When Zr3HfTi2Ge2P [Amm2] is calculated with LDA, the density of states within about 0.4 eV of the Fermi energy is 0.498 states/eV per atom.

When the (11-20) surface of MnFe2Ni [P-6m2] (3.7 Å film) is calculated with HSE06, the density of states within about 0.2 eV of the Fermi energy is 0.290 states/eV per atom, the near-E_F spin polarization is -21.52 % and the maximum spin magnetic moment on a single atom is 4.055 μ_B.

We ran GGA-PBEsol on a neutral B-site vacancy in Co₉B₂Ge₄ [I4̄2m] (supercell of 30 atoms) and found that its density of states within about 0.4 eV of the Fermi energy is 1.003 states/eV per atom, its near-E_F spin polarization is -20.37 %, its net spin magnetic moment per cell is 7.452 μ_B and its maximum spin magnetic moment on a single atom is 0.550 μ_B.

We ran vdW-DF-cx on Sc₄AgCu [P4/mmm] (remark: doubtful: it includes the strain energy of another functional's geometry) and found that its ΔH_f is -0.1 eV per atom.

When NiPt₂I₉ [P321] is calculated with r²SCAN (remark: doubtful: it includes the strain energy of another functional's geometry), the enthalpy of mixing ΔH_mix from the P321 end members PtI₃ and NiI₃ is -30.15 meV/atom.

We ran r2SCAN+rVV10 on a neutral Zn self-interstitial in ZnSiN₂ [R3m] (28-atom cell, chemical potentials of the pure elements) and found that its formation energy E_f is 5.1 eV.

We ran GGA-PBEsol on InAlS₂ [C2/m] and found that its minimum distance between any two atoms is 2.244 Å.

When Hf₃TiIn₂Al₂ [I4mm] is calculated with GGA-PBEsol, the incompressibility is 112 GPa.

When Pd2In3 [P4/mbm] is calculated with GGA-PBEsol, the cell volume per atom is 19 Å³ per atom.

When the Ti₅TaCo₄ (110) surface [P4/mmm] (film thickness 8.3 Å) is calculated with r²SCAN (remark: doubtful), the surface energy per unit area is 2.3 J/m².

When ZrCo₂Al [Fm3̄m] is calculated with HSE12s, the net magnetization is 0.7 μB per atom. As measured, ZrCo2Al (Fm-3m) has a saturation moment per atom of 0.1975 μB.

We ran HISS+SOC on the (10-10) surface of TaAgS2 [P63/mmc] (14.2 Å film) and found that its computed energy band gap is 0.0 eV.